DFT results

Task: estimate the r2SCAN+rVV10 result for C2H8FN4O4P (Cc).
Answer: computed band gap Eg 5.56 eV

Task: estimate the DFT-r2SCAN result for SrCa3Ir2Ag2N2 (Cmmm).
Answer: ρ_calc 6.941 g/cm^3 and average distance from each atom to its closest neighbor 2.396 Å

Task: estimate the r2SCANh result for Cs2LiBiCl6 (Fm-3m) (using the Cs2LiInCl6 cell parameters).
Answer: computed band gap Eg 4.65 eV

Q: What does DFT-PBEsol give for Cd2GeSiN4 (I-42m)?
A: The directionally averaged hole effective mass (harmonic mean) is 1.388 m_0.

Task: estimate the DFT-r2SCAN result for Co4ZnSi3 (R3) (under biaxial strain of -2.4% in the (0001) plane) (remark: doubtful).
Answer: strain energy Es 18.06 meV/atom

Q: What does PET-MAD-S 1.6 (machine-learned potential) give for SrO (P6_3/mmc)?
A: The V/N is 16.9 A^3/atom.
Measurements on SrO (Fm-3m) find a volume of 17.01 Å³/atom (diffraction).

Task: estimate the DFT-PBEsol result for UReB3 (P6_3/mmc) (+2.4% [11-20] uniaxial strain, lateral dimensions fixed).
Answer: lowest optical-branch frequency at the BZ center (negative for an imaginary mode) 121.0 1/cm

Task: estimate the DFT-r2SCAN result for ordered Cd0.8Zn0.2Se0.2Te0.8 (R3m).
Answer: V/N 32.6 A^3/atom

Q: What does rVV10 give for CSe2 (C2/c)?
A: The polycrystalline shear modulus in the Voigt-Reuss-Hill approximation is 4.17 GPa, the Young's modulus E in the Hill approximation is 10.89 GPa and the Voigt-Reuss-Hill Poisson ratio ν_VRH is 0.306.

Q: What does BEEF-vdW give for FeNiSb (P-62m) (remark: not the ground state)?
A: The magnetic moment is 0.76 μB per atom.
Experimentally, FeNiSb (C1_b half-Heusler, F-43m) has a saturation moment per atom of 0.787 μB.

Q: What does PET-OMat-S (machine-learned potential) give for TaCr2CN2 (P3m1)?
A: The second-order elastic constant C44 is 175.7 GPa, the Voigt-Reuss-Hill Poisson ratio ν_VRH is 0.236, the isotropic aggregate VP is 7.757 km s⁻¹, the transverse wave speed cT in a polycrystalline solid is 4.559 km s⁻¹ and the Debye characteristic temperature from elastic data is 718.8 K.

Q: What does HSE06+D3(BJ) give for TaF3Br (C2/m) (remark: doubtful)?
A: The directionally averaged hole effective mass (harmonic mean) is 2.156 m_0.

Q: What does rVV10 give for C4H2N10O7 (Pc)?
A: The computed band gap Eg is 2.11 eV.

Task: estimate the DFT-r2SCAN result for Ti3MoGa2 (Cmmm).
Answer: V/N 15.6 A^3/atom

Q: What does PET-OMat-S (machine-learned potential) give for Ce3Ni2B2N3 (I4/mmm) (under biaxial strain of -0.5% in the (001) plane)?
A: The V/N is 12.8 A^3/atom.
Measurements on unstrained Ce3Ni2B2N3 (I4/mmm) find a volume of 13.01 Å³/atom (diffraction).

Q: What does DFT-r2SCAN give for ordered CuCNSe0.5S0.5 (Pm) (remark: doubtful: it includes the strain energy of another functional's geometry)?
A: The ΔEf is 0.15 eV/atom.